Computed values

Experimentally, Na2SrGeS4 (R3c) has a volume of 23.15 Å³/atom (296 K, diffraction).
Task: estimate the PET-OMAD-S (machine-learned potential) result for Na₂SrGeS₄ (I4̄2m, tetragonal).
Answer: volume 23.6 Å³/atom

Task: estimate the PET-OMat-S (machine-learned potential) result for HfZr₂N₃ (Immm, orthorhombic).
Answer: volume 12.0 Å³/atom

Q: What does r2SCAN give for LaLuY₂O₆ (Cm, monoclinic)?
A: The volume is 14.1 Å³/atom.

Task: estimate the SevenNet-0 (machine-learned potential) result for AlB₂N₃ (I4̄m2, tetragonal).
Answer: volume 7.4 Å³/atom

Task: estimate the PET-OMAD-S (machine-learned potential) result for In3GaAlP2As3 (Cm).
Answer: volume 24.8 Å³/atom

Q: What does LDA give for L11 NiCu (R3̄m, rhombohedral)?
A: The volume is 10.4 Å³/atom.

Task: estimate the LDA result for Li₈SiGeO₈ (Amm2, orthorhombic).
Answer: volume 9.0 Å³/atom

Task: estimate the PET-OMat-S (machine-learned potential) result for Al2NP (Pmc21).
Answer: volume 15.0 Å³/atom

Task: estimate the PBEsol result for Co₂GeSi (P2₁, monoclinic).
Answer: volume 11.4 Å³/atom

Task: estimate the LDA result for L12 FeCu₃ (Pm3̄m, cubic) (remark: not the ground state).
Answer: volume 11.1 Å³/atom

Task: estimate the r2SCAN result for AlB₃P₄ (P4̄3m, cubic).
Answer: volume 13.8 Å³/atom

Q: What does PET-OMat-S (machine-learned potential) give for Sr2N (R-3m)?
A: The volume is 30.0 Å³/atom.